First-principles data

Q: What does M06-SX give for BiSeO (space group I4/mmm) (remark: doubtful)?
A: The computed minimum direct band gap is 1.606 eV.

Q: What does r2SCAN0 give for Pt2NaS3 (space group R-3m)?
A: The computed minimum direct band gap is 2.803 eV.

Task: estimate the HSE result for Sn2Pb2MgTe5 (space group Imm2).
Answer: computed minimum direct band gap 0.905 eV

Q: What does PBE0 give for Al5Ga3As4P4 (space group R3m)?
A: The computed minimum direct band gap is 2.717 eV.

Q: What does HSE give for Rb2H2S (space group C2/c) (on the lattice of K2H2S)?
A: The computed minimum direct band gap is 4.710 eV.

Task: estimate the DD-RSH-CAM result for Al2GaInN4 (space group R-3m).
Answer: computed minimum direct band gap 4.214 eV

Q: What does HSE give for GeSiO4 (space group Cmmm) ((001)-plane biaxial strain: -1%)?
A: The computed minimum direct band gap is 5.421 eV.

Task: estimate the HSE result for Ca6ZrSe8 (space group Fm-3m).
Answer: computed minimum direct band gap 2.568 eV

Task: estimate the HISS result for Ag3SO4F (space group P-43m).
Answer: computed minimum direct band gap 4.761 eV, direction-averaged hole mass mh (harmonic mean) 1.211 m_e, isotropic shear modulus μ (Hill approximation) 8.91 GPa, VRH-averaged elastic modulus E 25.54 GPa, elastic stiffness c11 72.53 GPa and elastic stiffness c12 60.12 GPa

Task: estimate the HISS result for Ga6InAs7 (space group I-4m2).
Answer: computed minimum direct band gap 1.502 eV

Task: estimate the LDA result for IrAuS2 (space group R-3m).
Answer: computed minimum direct band gap 1.292 eV

Task: estimate the M06-HF result for Al2PAs (space group R3m).
Answer: computed minimum direct band gap 7.106 eV

Q: What does AM05 give for Mg3BN3 (space group P63/mmc)?
A: The computed minimum direct band gap is 1.482 eV.

Q: What does PBE0 give for NaNCO (space group R3m)?
A: The computed minimum direct band gap is 6.870 eV.

Q: What does TPSSh give for Hg4MgS4Se (space group R3m)?
A: The computed minimum direct band gap is 0.592 eV.

Q: What does rSCAN give for chalcopyrite zinc tin phosphide (space group I-42d) (under uniaxial strain of +1.6% in the [001] direction, other dimensions fixed)?
A: The computed minimum direct band gap is 1.122 eV.
In the lab, unstrained ZnSnP2 (chalcopyrite, I-42d) shows a band gap of 1.6 eV.